First-principles data

DFT (r2SCAN) predicts that MgFeO2 (I41/amd) has a net moment of 0.00 μB/atom.
Measurements on P (Cmce) find a volume of 19.03 Å³/atom (293 K, diffraction). hybrid DFT (HSE06) gives P (P21/m) a volume of 25.8 Å³/atom.
As measured, BN (F-43m) has a volume of 5.91 Å³/atom (diffraction). DFT (r2SCAN) gives boron nitride (R3m, #160) a volume of 5.9 Å³/atom.
DFT (r2SCAN) gives Ta2IrAl3 (P63/mmc) a resistivity at 300 K of a square wire 8 nm wide in r2SCAN of 37.6 μΩ cm.
DFT (r2SCAN) predicts that LiAl$_3$ (I4/mmm, #139) has a density of 2.27 g/cm³, an energy above competing phases of 31 meV/atom, a cohesive energy of 3.15 eV/atom and a states at Fermi level of 0.31 per eV per atom.
DFT (r2SCAN) gives Li$_6$Mg$_5$Sb$_4$O$_{16}$F$_4$ (I-4, #82) an energy of formation of -2.33 eV/atom.
DFT (r2SCAN) gives BaAl$_2$O(BO$_3$)$_2$ (Cmcm, #63) a volume of 13.6 Å³/atom.
DFT (r2SCAN) gives SrZrN$_2$ (R-3m, #166) (elements: metals) an energy of the cheapest swap of two unlike atoms of 2.07 eV.
r2SCAN+U gives Mg3RuW4O16 (P-1) a shear modulus of 75 GPa and a Young's modulus of 196 GPa.
DFT (r2SCAN) gives W3MoC4 (Imm2) an energy of formation of -0.17 eV/atom.
DFT (r2SCAN) gives the (110) surface plane of Ni$_4$Zn$_2$AlGe (I4/mmm, #139) (without spin polarization) a surface energy of 1.42 J/m2.
DFT (r2SCAN) gives Ca$_2$Ni$_9$B (P6/mmm, #191) a resistivity times mean free path of 18.0 10⁻¹⁶ Ω m², a resistivity times mean free path, along the best axis of 16.1 10⁻¹⁶ Ω m², a resistivity times mean free path, along the worst axis of 23.6 10⁻¹⁶ Ω m² and a spin polarisation of the current, negative for the minority spin of 24 %.
DFT (r2SCAN) predicts that Cs3SbO4 (Pmmn) has an electronic permittivity by r2SCAN of 2.91.
DFT (r2SCAN) predicts that the (010) surface of CaGdSc4O8 (Pmn21) has a surface energy of 1.14 J/m2.
In the lab, LaVO4 (I41/amd) shows a bulk modulus of 93 GPa (nanostructure, high-pressure XRD). r2SCAN+U gives tetragonal lanthanum vanadate (I4$_1$/amd, #141) a bulk modulus of 115 GPa.
DFT (r2SCAN) gives the (110) surface plane of Zn$_8$Be$_8$Ge$_{15}$OsN$_{32}$ (P-4, #81) a surface energy of 1.90 J/m2.
hybrid DFT (HSE06) gives BaZnS$_2$ (Pnma, #62) a computed band gap of 2.87 eV.
DFT (r2SCAN) predicts that MgZr$_{12}$Al$_3$ (P4/mmm, #123) has a net moment of 0.00 μB/atom.
r2SCAN+U predicts that Ca$_{10}$Ti$_9$H$_4$O$_{26}$ (Pm, #6) has an energy of formation of -3.08 eV/atom.
the study of doping limits (r2SCAN, against HSE06's band edges) gives barium oxide (F-43m, #216) a p-type doping limit above the valence-band top of -0.07 eV and a n-type doping limit below the conduction-band bottom of -0.99 eV.
DFT (r2SCAN) predicts that Zr$_{13}$Pd$_{11}$Cu$_2$Pb$_{13}$ (R3, #146) has a density of 10.00 g/cm³, an energy above competing phases of 26 meV/atom, a cohesive energy of 4.74 eV/atom and a states at Fermi level of 0.23 per eV per atom.
DFT (r2SCAN) gives KY$_2$Th$_6$Al$_{14}$Te$_2$ (R-3m, #166) a net moment of 0.00 μB/atom.
hybrid DFT (HSE06) gives ordered K$_{0.5}$Na$_{0.5}$CuSe (P-3m1, #164) a volume of 22.3 Å³/atom.
DFT (r2SCAN) predicts that the (110) surface plane of OsAsP (Pmn2$_1$, #31) has a surface energy of 1.62 J/m2.
r2SCAN+rVV10 gives the (010) surface plane of Ra$_2$Ta$_2$O$_7$ (Cmcm, #63) an ionization energy of 7.17 eV.
DFT (r2SCAN) gives Sr$_3$Sc$_2$Si$_3$O$_{12}$ (Ia-3d, #230) a volume of 12.3 Å³/atom.
DFT (r2SCAN) predicts that LiNb$_{12}$C$_9$O$_6$ (C2/m, #12) has a bulk modulus of 131 GPa.
DFT (r2SCAN) predicts that the (104) surface of NbNi2Si2 (I4/mmm) (no spin) has a surface energy of 2.01 J/m2.
DD-RSH-CAM with spin-orbit coupling gives tricalcium tungstate (R-3, #148) a computed excess of the least direct gap over the band gap by DD-RSH-CAM of 0.00 eV.
DFT (r2SCAN) predicts that the (10-10) surface plane of Ti$_2$GeC MAX phase (P6$_3$/mmc, #194) has a surface energy of 1.83 J/m2.
hybrid DFT (HSE06) predicts that ZnAlBO4 (Pnma) has a computed least direct gap of 6.35 eV.
DFT (r2SCAN) gives Mg$_{31}$Pd$_2$Zr$_{15}$O$_{64}$ (Pm, #6) an energy of formation of -3.08 eV/atom.